| formula | symmetry | system | method | remark | result | measured |
|---|---|---|---|---|---|---|
| PrFe<sub>2</sub> | Fd-3m, No. 227 | - | r²SCAN | doubtful | average volume per atom 16.6 Å3/atom | - |
| MgZn2SSe2 | Imm2 | - | r²SCAN | - | static dielectric constant κ 8.3 | - |
| 3R-tungsten disulfide | R3m, No. 160 | uniaxial strain ∥ [1-100]: +1.2% | r2SCAN+D3(BJ) | - | lowest optical phonon frequency at Γ (imaginary shown as negative) 297.1 cm⁻¹; isotropic average of the lattice thermal conductivity tensor at room temperature 125.6 W/(m·K); phonon thermal conductivity perpendicular to the c-axis at room temperature 186.8 W/(m·K); κ<sub>l</sub>,avg (300 K, no isotope scattering) 170.4 W/(m·K) | unstrained WS2 (P63/mmc): thermal conductivity 53 W/(m K) (bilayer), thermal conductivity 124 W/(m K) (in the basal plane, 295 K) |
| CuAgAl10 | C2/m | - | EAM (force field) | - | bulk elastic modulus 88 GPa | - |
| Hf3Si | Pm-3m | - | PET-OMat-S (machine-learned potential) | - | average volume per atom 19.4 Å3/atom | - |
| LaNi<sub>2</sub>Mg | R-3m, No. 166 | - | optB88-vdW | - | E<sub>f</sub> -0.32 eV per atom | - |
| Ti3AuN | P63/mmc | - | MS2 | - | E<sub>f</sub> -1.00 eV per atom | - |
| GeSn<sub>2</sub> | P3m1, No. 156 | uniaxial strain ∥ [0001]: +3% | r²SCAN | - | lowest optical phonon frequency at Γ (imaginary shown as negative) 27.03 cm⁻¹ | - |
| In2Al3N5 | I-4m2 | - | r2SCAN0 | - | calculated E<sub>g</sub> 3.25 eV | - |
| Mg<sub>3</sub>Be<sub>3</sub>Se<sub>4</sub>Te<sub>2</sub> | P3m1, No. 156 | - | PET-MAD-S 1.6 (machine-learned potential) | - | lowest optical phonon frequency at Γ (imaginary shown as negative) 30.48 cm⁻¹ | - |
| HfZrGe<sub>2</sub>O<sub>8</sub> | I-4m2, No. 119 | (100) in-plane biaxial strain of +1.6% | PBEsol | - | calculated E<sub>g</sub> 4.00 eV | - |
| Ti<sub>3</sub>SiC | Pm-3m, No. 221 | - | PBEsol | - | bulk elastic modulus 175 GPa | - |
| TaW<sub>3</sub>Mo<sub>2</sub> | Cmm2, No. 35 | - | r2SCAN+SOC | - | D(E) averaged from about 0.2 eV below to about 0.2 eV above E<sub>F</sub> 0.416 states/eV per atom | - |
| CaIn<sub>2</sub>Ga<sub>2</sub> | P-3m1, No. 164 | - | optB88-vdW | - | average volume per atom 25.7 Å3/atom | - |
| Ir<sub>3</sub>Ga<sub>2</sub>Al | P4/mmm, No. 123 | - | PBEsol | - | ρ<sub>calc</sub> 15.08 g/cm³; mean nearest-neighbour distance 2.603 Å; lattice parameter along the a axis 3.009 Å; c lattice constant 9.035 Å; mean bond length between the Ir site and its 8 nearest neighbours 2.607 Å | - |
| TaZrVN<sub>3</sub> | P3, No. 143 | - | PBEsol | - | average volume per atom 10.9 Å3/atom | - |